{"compound": "In3P2As", "space_group": "I-4m2", "system": "(100) facet, 8.5 Å thin film", "method": "HSE06@PBE", "calculated smallest direct gap [eV]": 1.589}
{"compound": "boron nitride", "space_group": "Fmm2", "system": "freestanding sheet, 2L", "method": "rev-vdW-DF2", "calculated smallest direct gap [eV]": 4.347, "measured": "BN (hexagonal (h-BN), P63/mmc): smallest direct gap 6.4 eV (film, 300 K, photocurrent spectroscopy)"}